DFT results

- Li3AlAs2Mo2O14 (P-1), +2.4% uniaxial strain along [001], other dimensions held: AM05 calculated smallest direct gap 2.646 eV
- Pb2HfZrO6 (P4/mmm): LAK (remark: doubtful) hole mass (harmonic mean over directions) 0.790 m_e
- ScBi2FeO6 (R3), +0.5% biaxial strain in the (0001) plane: CHGNet 0.3.0 (machine-learned potential) volume 13.5 Å³/atom
- YbSi (Cmcm), +1% biaxial strain in the (100) plane: PBEsol (remark: doubtful) mean Fermi velocity 1.112 10⁵ m/s
- hcp Zn (P63/mmc), at 15 GPa: r2SCAN volume 12.5 Å³/atom [experiment: Zn (P63/mmc) at ambient pressure: volume 15.21 Å³/atom (diffraction)]
- Rb2TaNbO6 (Fm-3m): PBE formation energy -2.51 eV/atom
- InGa3As3Bi (Amm2), at 3 GPa: PBEsol calculated band gap 0.00 eV
- SnSiO4 (I41md): optB88-vdW hole mass (harmonic mean over directions) 1.481 m_e
- HfSSe (P-3m1): PBE+D3(BJ) lowest optical phonon at the zone centre (negative if imaginary) 23.67 cm⁻¹, mean electronic relative permittivity 11.08 [experiment: electronic permittivity 9.8 (CdI2 type, in the basal plane, 298 K, infrared reflectance)]
- silicon dioxide (SiO2) (Ima2), at 8 GPa: PBE+D3 calculated band gap 5.49 eV [experiment: SiO2 (quartz, P3121) at ambient pressure: band gap 9.0 eV (approximate)]
- InGa2As3 (Imm2), +1% biaxial strain in the (010) plane: GFN1-xTB (tight binding) (remark: without LO-TO splitting) highest zone-center phonon 249 cm-1
- Ti6SnSb (P-6m2), at 7.5 GPa: SevenNet-0 (machine-learned potential) volume 16.8 Å³/atom
- Si3Ge2Sn (P3m1), +3.6% biaxial strain in the (0001) plane, other dimensions held: LDA lowest optical phonon at the zone centre (negative if imaginary) 58.40 cm⁻¹
- WNbS4, sheet: PBE mean distance to the nearest neighbour 2.431 Å, height between the outermost atoms 3.140 Å, lattice constant a 3.273 Å, lattice constant b 5.682 Å, mean distance from the W site to its 6 nearest neighbours 2.429 Å
- LiGaW2O8 (P2/c): PBEsol0 calculated smallest direct gap 5.442 eV
- Ti2AlCu (P4/mmm): PBEsol density of states within about 0.2 eV of the Fermi level 0.854 states/eV per atom, mean Fermi velocity 2.765 10⁵ m/s
- In3Ga2AlSb6 (C2): PET-OMat-S (machine-learned potential) volume 33.2 Å³/atom
- NaCsTe (P4/nmm): PET-OMAD-S (machine-learned potential) lowest optical phonon at the zone centre (negative if imaginary) -71.22 cm⁻¹
- TaNb3N4 (C2), C2 order with 38% unlike pairs: PBEsol density of states within about 0.4 eV of the Fermi level 0.113 states/eV per atom, energy relative to the C2 order with 50% unlike pairs -0.033 meV/atom
- cobalt monosilicide (CoSi) (F-43m): SevenNet-l3i5 (machine-learned potential) volume 16.6 Å³/atom
- Pb2Sn2S3Se (R3m): LDA bulk modulus 62 GPa
- BaCaVO4 (I4mm): LDA volume 12.8 Å³/atom
- c-boron nitride, +2% biaxial strain in the (001) plane: CHGNet 0.3.0 (machine-learned potential) (remark: without LO-TO splitting) highest zone-center phonon 855 cm-1 [experiment: unstrained BN (F-43m): highest zone-centre phonon 1054 cm⁻¹]
- copper(I) perrhenate (CuReO4) (Fd-3m): PBEsol hole mass (harmonic mean over directions) 3.373 m_e